{"compound": "ilmenite-type cadmium titanate", "system": "at 2 GPa", "measured": "CdTiO3 (R-3) at ambient pressure: volume 11.85 Å³/atom (diffraction)", "method": "DFT (r2SCAN)", "mean atomic volume [Å³ per atom]": 11.8}
{"compound": "In2Ag6Ni3", "space_group": "C2/m", "method": "hybrid DFT (HSE06)", "calculated energy gap [eV]": 0.00}
{"compound": "FeMnGe", "space_group": "Pmmn", "system": "at 6 GPa", "method": "hybrid DFT (HSE06)", "mean atomic volume [Å³ per atom]": 14.1}
{"compound": "Sn3In2S3Te3", "space_group": "R3m", "method": "hybrid DFT (HSE06)", "electronic DOS in a window of about ±0.4 eV centered on the Fermi energy [states/eV per atom]": 0.210}
{"compound": "In2PdNi", "space_group": "Pmm2", "method": "optB86b-vdW", "remark": "doubtful: it includes the strain energy of another functional's geometry", "formation energy from the elements [eV per atom]": -0.28}
{"compound": "BiAlSe", "space_group": "Pnma", "system": "on the lattice of AlBiTe", "method": "GW (G0W0@HSE06)", "calculated energy gap [eV]": 1.90}
{"compound": "Pt (platinum)", "space_group": "Fm-3m", "system": "-1.2% uniaxial strain along [001]", "measured": "unstrained Pt (Fm-3m): volume 15.09 Å³/atom (diffraction)", "method": "GFN1-xTB (tight binding)", "mean atomic volume [Å³ per atom]": 17.3}
{"compound": "Na9NTe3", "space_group": "Pm-3m", "method": "DD-RSH-CAM", "calculated minimum direct energy gap [eV]": 1.863}